- FeMn<sub>2</sub>Sn [P2<sub>1</sub>/m, No. 11]: PBE atomic volume 14.3 Å³/atom
- HgO<sub>6</sub>SrTi<sub>2</sub> [Immm, No. 71]: PBE atomic volume 11.9 Å³/atom
- CaCO3 [P21/m]: PBE atomic volume 12.1 Å³/atom [observed: CaCO3 (R-3c): volume = 12.27 Å³/atom (diffraction)]
- LuMn<sub>4</sub>P<sub>4</sub>Sr [P4/mmm, No. 123]: r²SCAN atomic volume 17.2 Å³/atom
- CaFe<sub>2</sub>O<sub>4</sub> [Cmcm, No. 63]: r²SCAN atomic volume 10.6 Å³/atom
- ClFeO<sub>3</sub>Sr<sub>2</sub> [P4/nmm, No. 129]: r²SCAN+U atomic volume 15.9 Å³/atom [observed: volume = 15.72 Å³/atom (diffraction)]
- FeLiNiO<sub>3</sub> [Pm, No. 6]: r²SCAN+U atomic volume 9.0 Å³/atom
- CuCd2O3 [Immm]: r²SCAN atomic volume 12.0 Å³/atom
- RbOH [Cmc21]: r²SCAN+rVV10 atomic volume 15.2 Å³/atom
- FeInMgS<sub>4</sub> [P3m1, No. 156]: r²SCAN atomic volume 22.6 Å³/atom
- C<sub>2</sub>NbW [Pnma, No. 62]: PBE atomic volume 11.0 Å³/atom
- IRhTe [P6<sub>3</sub>mc, No. 186]: vdW-DF-cx atomic volume 26.8 Å³/atom
- Cl<sub>6</sub>KNaPb [P-31c, No. 163]: r²SCAN+rVV10 atomic volume 29.8 Å³/atom
- MgNiO<sub>6</sub>Tc<sub>2</sub> [R-3, No. 148]: r²SCAN+U atomic volume 10.6 Å³/atom
- F<sub>13</sub>Lu<sub>3</sub>Zn<sub>2</sub> [C2/m, No. 12]: PBE atomic volume 21.6 Å³/atom
- B<sub>2</sub>RhTa<sub>2</sub> [P4/mnc, No. 128]: PBE atomic volume 12.0 Å³/atom
- Cl<sub>2</sub>Cr [Pnnm, No. 58]: r²SCAN+rVV10 atomic volume 22.1 Å³/atom [observed: volume = 23.00 Å³/atom (diffraction)]
- BaMn<sub>2</sub>O<sub>6</sub>Pb [P6<sub>3</sub>/mmc, No. 194]: r²SCAN atomic volume 12.3 Å³/atom
- CeNiP<sub>2</sub> [Pmm2, No. 25]: r²SCAN atomic volume 17.1 Å³/atom
- SrPbLuTaO6 [R3]: r²SCAN atomic volume 14.0 Å³/atom
- CsF<sub>6</sub>FeNi [P-4m2, No. 115]: r²SCAN+U atomic volume 15.6 Å³/atom
- LaY<sub>3</sub> [Pm-3m, No. 221], NSP calculation: r²SCAN atomic volume 34.4 Å³/atom
- beta-B<sub>2</sub>Mo [R-3m, No. 166]: PBE atomic volume 9.2 Å³/atom [observed: B2Mo (P6/mmm): volume = 8.27 Å³/atom (diffraction)]
- CrSe<sub>3</sub>Th [Pnma, No. 62]: r²SCAN atomic volume 23.8 Å³/atom
- Ho$_3$O$_3$Br$_2$Cl [P4/nmm]: PBE atomic volume 21.2 Å³/atom
- BaMg2P2 [P-3m1]: PBE atomic volume 25.3 Å³/atom
- Li2BaNiO4 [I-42m]: r²SCAN+U atomic volume 12.8 Å³/atom
- Sb2S3 [Ama2]: r²SCAN+rVV10 atomic volume 27.6 Å³/atom [observed: Sb2S3 (Pnma): volume = 24.33 Å³/atom (225 K, diffraction)]
- FeMnO<sub>3</sub> [C2, No. 5]: r²SCAN+U atomic volume 10.2 Å³/atom
- Ca2Ir2Be [C2/c]: r²SCAN atomic volume 19.1 Å³/atom
- Ga<sub>15</sub>O<sub>23</sub>Rb [R-3m, No. 166], NSP calculation: r²SCAN atomic volume 10.6 Å³/atom
- BRu<sub>6</sub>Zr<sub>2</sub> [Fm-3m, No. 225]: r²SCAN atomic volume 14.3 Å³/atom